Calculated properties

* 2H-SiC, under an applied pressure of 10 GPa: PBE density 3.293 g/cm3, avg. NN distance r_NN 1.869 angstrom, shortest interatomic distance involving Si 1.869 angstrom; vs experiment: SiC (α (2H), P63mc) at ambient pressure: density 3.18 g/cm³ (single crystal, whiskers)
* AlGa4P2As3 (space group R3m, rhombohedral), -2.25% isotropic strain within the (0001) plane: PBEsol theoretical smallest direct gap 1.038 eV
* Cd5S2SeTe2 (space group R3m), -0.75% uniaxial strain along [0001]: PET-MAD-S 1.6 (machine-learned potential) min. optical phonon freq. at Γ (imag. as negative) 22.33 1/cm
* FeCuP (space group P-62m, hexagonal): LDA (remark: doubtful: it includes the strain energy of another functional's geometry) heat of formation -0.07 eV atom⁻¹
* ZnSnO2 (space group Pm, monoclinic), under an applied pressure of 2 GPa: HSE06 (remark: doubtful: the step to a band edge, which was taken from another method's bands, may not hold here) theoretical E_g 0.49 eV
* HfSnS2Se2, sheet, +2% uniaxial strain in its plane, at right angles to a shortest lattice vector, other dimensions held: HSE06 theoretical E_g 0.51 eV
* Ir3Pd (space group Pm-3m): PBEsol (remark: without LO-TO splitting) maximum zone-center phonon frequency (no LO-TO splitting) 217 1/cm
* SrTiO3 (space group R3m), +1.5% biaxial strain in the (11-20) plane: rev-vdW-DF2 ⟨σ_∥⟩ (tension positive) 4.261 GPa
* AuLiSb (space group P-43m, cubic): r2SCAN+D3(BJ) heat of formation -0.25 eV atom⁻¹
* Co2Fe3V3 (space group P-4m2, tetragonal), +1% isotropic strain within the (001) plane: r2SCAN (remark: doubtful) density of states within about 0.2 eV of the Fermi energy 0.369 states/eV per atom, degree of spin polarisation around E_F 36.06 %, largest on-site spin moment 2.785 μB
* Nb3Ta4C7 (space group R-3m, rhombohedral): PET-OMat-S (machine-learned potential) second-order elastic constant C44 205.6 GPa, ν_VRH 0.263, longitudinal sound speed in the polycrystalline material 6.809 km/s, aggregate shear-wave velocity V_S 3.861 km/s, Θ_D (elastic) 569.3 K
* ordered Sc0.75Ga0.25N (space group R-3m, rhombohedral): r2SCAN hole conductivity effective mass (directional harmonic mean) 0.688 m₀, Voigt–Reuss–Hill shear modulus 129.6 GPa, VRH-averaged elastic modulus E 324.4 GPa, second-order elastic constant C11 430.6 GPa, second-order elastic constant C12 129.9 GPa
* BP (space group P6_3mc, hexagonal), under an applied pressure of 10 GPa: PBE min. optical phonon freq. at Γ (imag. as negative) 211.2 1/cm, mean clamped-ion dielectric constant 9.100; vs experiment: BP (zinc-blende, F-43m) at ambient pressure: electronic permittivity 8.2
* SnAs2CSe5 (space group P3m1, trigonal): PBE (remark: doubtful: it includes the strain energy of another functional's geometry) heat of formation 0.38 eV atom⁻¹
* W2Pt (space group Fm-3m): r2SCAN min. optical phonon freq. at Γ (imag. as negative) 129.3 1/cm
* Au (space group Fm-3m), +0.8% biaxial strain in the (001) plane: EAM (force field) energy difference ΔE with respect to the unstrained lattice 0.500 meV/atom, ⟨σ_∥⟩ (tension positive) 0.542 GPa
* CoPtNi2 (space group R3m): EAM (force field) bulk elastic modulus 180 GPa
* NiTe2, atomically thin sheet: PBEsol min. optical phonon freq. at Γ (imag. as negative) 106.5 1/cm
* InAuI4 (space group C2/m, monoclinic): LDA (remark: doubtful: it includes the strain energy of another functional's geometry) heat of formation -0.58 eV atom⁻¹
* hcp Mg (space group P63/mmc), at 1 GPa: r2SCAN mean atomic volume 21.9 Å3/atom; vs experiment: Mg (P63/mmc) at ambient pressure: volume 23.24 Å³/atom (diffraction)
* YScO3 (space group P3m1, trigonal): PBEsol heat of formation -3.58 eV atom⁻¹
* GeSi5N8 (space group Pm), -3.6% biaxial strain in the (100) plane, other dimensions held: GFN1-xTB (tight binding) theoretical smallest direct gap 4.878 eV
* WS2, atomically thin sheet, +3.2% in-plane uniaxial strain perpendicular to the shortest lattice vector, other dimensions fixed: Stillinger-Weber (force field) (remark: without LO-TO splitting) maximum zone-center phonon frequency (no LO-TO splitting) 486 1/cm
* TiMg2O4 (space group P-3m1, trigonal): MACE-MPA-0 (machine-learned potential) min. optical phonon freq. at Γ (imag. as negative) 74.64 1/cm
* MgGeSb2 (space group R-3m): PBEsol density of states within about 0.2 eV of the Fermi energy 0.541 states/eV per atom, mean carrier speed at the Fermi energy 7.700 10⁵ m/s
* LuYSi2O7 (space group C2, monoclinic): r2SCAN mean atomic volume 12.8 Å3/atom
* MnFe3 (space group C2/m), +3% uniaxial strain along [001]: PBE mean atomic volume 11.2 Å3/atom
* Ga3PAs2 (space group Cm), -2% uniaxial strain along [010]: PBE (remark: without LO-TO splitting) maximum zone-center phonon frequency (no LO-TO splitting) 347 1/cm
* Ta3Pb3C4Ge2 (space group P3m1): r2SCAN+rVV10 heat of formation 0.68 eV atom⁻¹
* ordered NaBr0.75Cl0.25 (space group Pm-3m, cubic): LDA (VWN) electron effective mass m* 0.32 m₀
* 10H-ZnS (space group P63mc), +1% biaxial strain in the (10-10) plane: Stillinger-Weber (force field) energy difference ΔE with respect to the unstrained lattice 1.139 meV/atom, ⟨σ_∥⟩ (tension positive) 0.913 GPa
* KF (space group Fm-3m): HSE06 theoretical E_g 8.27 eV; vs experiment: band gap 11.0 eV (rock-salt, approximate)